Q: What does PET-OMAD-S (machine-learned potential) give for HfZrTi2Si3Ge (Pm)?
A: The cell volume per atom is 16.1 Å3/atom.

Q: What does PBE give for B20 PtAl (P213)?
A: The cell volume per atom is 14.8 Å3/atom.

Task: estimate the PBE result for AuPt3 (Pm-3m).
Answer: cell volume per atom 16.1 Å3/atom

Task: estimate the r²SCAN+D3(BJ) result for alpha-strontium disilicide.
Answer: cell volume per atom 22.9 Å3/atom
In experiments on SrSi2 (P4132), the volume is 23.04 Å³/atom (diffraction).